Sc4TeS2 [R-3m] by r²SCAN → surface energy γ of the lowest-energy face in its most stable termination 0.65 J/m^2, work function of the most stable termination of the lowest-energy surface 3.13 eV
Fe2Pt [I4/mmm], (103) surface by r²SCAN → surface energy 1.8 J/m^2
Pb2ZrTiO6 [P4mm] by DD-r2SCANH with spin-orbit coupling → DD-r²SCANH direct–fundamental gap difference E_g,dir − E_g 0.47 eV
TiPd5Si [P4/mmm] by r²SCAN → atomic volume 15 Å³/atom
magnesium sulphide [F-43m] by r²SCAN → density 2.06 g/cm^3, formation energy with respect to competing phases 31 meV/atom, E_coh per atom 3.98 eV per atom [measured: MgS (Fm-3m): cohesive energy 4.04 eV per atom (with the zero-point energy taken out); MgS (cubic, Fm-3m): density 2.68 g/cm³ (theoretical density)]
Zr3InC2 MAX phase by r²SCAN → {0001} Wulff area fraction 26.6 %
ZrNiAl-type HoPdAl(11-21) surface by r²SCAN → adsorption energy E_ads of F at the r2SCAN level -2.803 eV
BaCu2S2 [Pnma] by r2SCAN+rVV10 → formation energy per atom -1.1 eV per atom